We ran PBEsol on AlGaN2 in #31 (2 GPa) and found that its lowest optical phonon frequency at Γ (imaginary shown as negative) is 156.1 cm⁻¹, its mean electronic dielectric constant ε∞ is 5.097 and its polarization-averaged long-wavelength refractive index is 2.258. When Al0.5Ga0.5N (alloy, P63mc) is measured, the electronic permittivity is 4.4 (film, in the basal plane, infrared ellipsometry).

We ran r²SCAN on Al6WTi in #123 and found that its lowest optical phonon frequency at Γ (imaginary shown as negative) is 137.8 cm⁻¹.

When Al2Ru in #139 (+1% (001) biaxial strain, out-of-plane dimension fixed) is calculated with optB88-vdW, the lowest optical phonon frequency at Γ (imaginary shown as negative) is 225.2 cm⁻¹.

We ran PET-MAD-S 1.6 (machine-learned potential) on Pb6GaAlZr10 in #162 and found that its lowest optical phonon frequency at Γ (imaginary shown as negative) is 52.38 cm⁻¹.

When Cu2Mg Laves phase is calculated with vdW-DF, the lowest optical phonon frequency at Γ (imaginary shown as negative) is 91.77 cm⁻¹.

When SnAg2Zn in #225 is calculated with PBE, the lowest optical phonon frequency at Γ (imaginary shown as negative) is 75.55 cm⁻¹.

We ran PBE on GaCuSiO4 in #9 (+3% (001) biaxial strain, out-of-plane dimension fixed) and found that its lowest optical phonon frequency at Γ (imaginary shown as negative) is 89.37 cm⁻¹.

We ran PBEsol on Au6Cs4S5 in #157 (uniaxial strain ε = +0.5% along [0001]) and found that its lowest optical phonon frequency at Γ (imaginary shown as negative) is 21.54 cm⁻¹, its mean electronic dielectric constant ε∞ is 4.593, its polarization-averaged long-wavelength refractive index is 2.143 and its birefringence n∥ − n⊥ relative to the optic axis is -0.282.